Compound  Symmetry  Case  measured  Functional  Remark  Result
Mg4Nb4FeRu3Ni4  P-43m  -  -  DFT-PBEsol  -  D(E) averaged from about 0.4 eV below to about 0.4 eV above EF 0.773 states/eV per atom; mixing energy relative to MgNbRuNi and MgNbFeNi in the F-43m structure 2.125 meV atom⁻¹
MnCoNiSe3  -  Se-site Cl (next to 2 Mn and 3 Ni) in a sheet, 1-in-18 replacement  -  DFT-r2SCAN  doubtful  D(E) averaged from about 0.4 eV below to about 0.4 eV above EF 0.557 states/eV per atom; near-EF spin polarization 31.96 %; net μ_spin per cell 27.55 μB; highest spin magnetic moment among all atomic sites 3.940 μB
FeNi9Zn2  P4/mmm  neutral Fe on the Zn site, 48-atom simulation cell  -  DFT-r2SCAN  -  D(E) averaged from about 0.4 eV below to about 0.4 eV above EF 0.680 states/eV per atom; near-EF spin polarization -51.34 %; net μ_spin per cell 34.81 μB; highest spin magnetic moment among all atomic sites 3.158 μB
NbWRuCo5  Pmm2  neutral vacant Co site (site 2 of 5), 32-atom simulation cell  -  SOGGA11  -  D(E) averaged from about 0.4 eV below to about 0.4 eV above EF 1.031 states/eV per atom
AuCu2Zn  P4/mmm  neutral Au on the Cu site, 32-atom simulation cell  -  DFT (LDA)  -  D(E) averaged from about 0.4 eV below to about 0.4 eV above EF 0.293 states/eV per atom
Ni7Cu2  P-62m  neutral Ni on the Cu site, 27-atom simulation cell  -  DFT-PBEsol  -  D(E) averaged from about 0.4 eV below to about 0.4 eV above EF 1.519 states/eV per atom; near-EF spin polarization -59.10 %; net μ_spin per cell 12.1 μB; highest spin magnetic moment among all atomic sites 0.690 μB
YScCu  P4/nmm  neutral Cu on the Sc site, 24-atom simulation cell  -  BLYP  -  D(E) averaged from about 0.4 eV below to about 0.4 eV above EF 1.131 states/eV per atom
L21 Co2FeAl  -  -  CoFe0.5Al0.5 (Pm-3m): ordered moment = 2.68 μB (film, 10 nm, for Fe, 300 K, XMCD sum rules)  DFT-HSE06  -  D(E) averaged from about 0.4 eV below to about 0.4 eV above EF 0.397 states/eV per atom; near-EF spin polarization -31.69 %; highest spin magnetic moment among all atomic sites 3.067 μB